## SnPbSi3Ge5 (P1)
GGA-PBEsol results
calculated minimum direct band gap: 0.261 eV

## YAlO3 (I4/mcm)
PBE0 results
calculated minimum direct band gap: 6.066 eV

## LaSbSc2O6 (R32), at a pressure of 16 GPa
GGA-PBEsol results
calculated minimum direct band gap: 0.975 eV

## ZrO2 (Pca2_1)
HSE06@PBE results
calculated minimum direct band gap: 6.008 eV
experiment: ZrO2 (monoclinic, P21/c): smallest direct gap = 5.3 eV (electron energy loss spectroscopy)

## HfO2, sheet
HSE06 hybrid DFT results
calculated minimum direct band gap: 6.881 eV

## 8H-SiC (P6_3mc), +3% biaxial strain parallel to (10-10)
GFN1-xTB (tight binding) results
calculated minimum direct band gap: 2.761 eV
experiment: unstrained SiC (3C, F-43m): smallest direct gap = 6.0 eV (298 K)

## ScInN2 (Cm), -2.25% [010] uniaxial strain
BLYP results
calculated minimum direct band gap: 1.292 eV

## h-BN (P6_3/mmc), -2% [11-20] uniaxial strain
r2SCAN meta-GGA results
calculated minimum direct band gap: 4.242 eV
experiment: BN (hexagonal layered, P63/mmc): smallest direct gap = 6.36 eV (film, 300 K, photocurrent excitation spectroscopy)

## MgSnSi2O7 (C2), sheared by +3.38% between the [001] and [010] axes
GGA-PBEsol results
calculated minimum direct band gap: 3.221 eV

## BaGeCO (P3m1), constrained to the PbGeCO lattice
HSE06 hybrid DFT results
calculated minimum direct band gap: 1.252 eV

## Hf3TiSe8, free-standing 2D crystal, uniaxial strain of +0.5% in the sheet plane, transverse to the shortest primitive vector
rev-vdW-DF2 results
calculated minimum direct band gap: 0.192 eV

## Sr2CaHf3O9 (P4/mmm)
AM05 results
calculated minimum direct band gap: 3.971 eV

## HfZrO4 (Pc), -1.6% biaxial strain parallel to (001)
HSE06@PBE results
calculated minimum direct band gap: 6.211 eV

## Cd2MgZnSe4 (P222_1)
PBE0@PBE results
calculated minimum direct band gap: 2.863 eV

## Mo4SSeTe6 (Pm), +1% [010] uniaxial strain
HSE06@PBE results
calculated minimum direct band gap: 1.119 eV

## calcite-type SrCO3, +3% [1-100] uniaxial strain
HSE06@PBE results
calculated minimum direct band gap: 6.679 eV

## SnSi4Ge5 (Imm2), +2% biaxial strain in the (001) plane, other dimensions held
DFT-LDA results
calculated minimum direct band gap: 0.364 eV

## HfSeTe, free-standing 2D crystal
PW91 results
remark: doubtful: the gap is so narrow that the bands may be crossed or inverted
calculated minimum direct band gap: 0.783 eV

## BP (P6_3mc), constrained to the BAs lattice
PBE+D3 results
calculated minimum direct band gap: 2.452 eV
experiment: BP (F-43m): smallest direct gap = 4.25 eV (film, photo- and electroreflectance)

## HfZrSe4 (I-4m2)
HSE06 hybrid DFT results
remark: doubtful: the step to a band edge, which was taken from another method's bands, may not hold here
calculated minimum direct band gap: 0.647 eV

## Mg2SnGeN4 (Pc), ε = +2% along [001], all other strain components zero
GGA-PBEsol results
calculated minimum direct band gap: 1.692 eV

## Bi2O2Se (I4/mmm), +0.8% biaxial strain parallel to (001)
HSE06@PBE results
calculated minimum direct band gap: 2.152 eV

## Mg3ZnO4 (R-3m)
GGA-PBE results
calculated minimum direct band gap: 3.167 eV

## AlIn3P4 (P-43m), +2% uniaxial strain along [110]
GW (G0W0@PBEsol) results
calculated minimum direct band gap: 1.678 eV
experiment: AlIn3P4 (alloy, P63mc): band gap = 2.05 eV (nanostructure, 300 K, cathodoluminescence)